With HISS, we obtain for PtPd2Nb (P4/mmm, #123) (remark: without LO-TO splitting) an ω_max(Γ) of 212 cm^-1.
With r2SCAN, we obtain for InScSe2 (Amm2, #38) (remark: without LO-TO splitting) an ω_max(Γ) of 218 cm^-1.
Calculations on TiSn2S6 (C2/m, #12) with vdW-DF2 (remark: without LO-TO splitting) yield an ω_max(Γ) of 304 cm^-1.
With PBEsol, we obtain for Ga4CO4 (I-4, #82) (remark: without LO-TO splitting) an ω_max(Γ) of 760 cm^-1.
With PBEsol+D4+SOC, we obtain for AgK4RbSb2 (R-3m, #166) (remark: without LO-TO splitting) an ω_max(Γ) of 194 cm^-1.
With r2SCAN+D3(BJ), we obtain for rhombohedral perovskite AlBiO3 (remark: without LO-TO splitting) an ω_max(Γ) of 753 cm^-1.
Measurements on Cl (Cmce) at ambient pressure find a highest zone-centre phonon of 540 cm⁻¹ (15 K, Raman spectroscopy). Calculations on Cl (Cmce, #64) (under an applied pressure of 2 GPa) with r2SCAN+D3(BJ) (remark: without LO-TO splitting) yield an ω_max(Γ) of 492 cm^-1.
Calculations on Sr4ZrPb3O12 (P-1) (+1.6% biaxial strain in the (010) plane, other dimensions held) with r2SCAN (remark: without LO-TO splitting) yield an ω_max(Γ) of 664 cm^-1.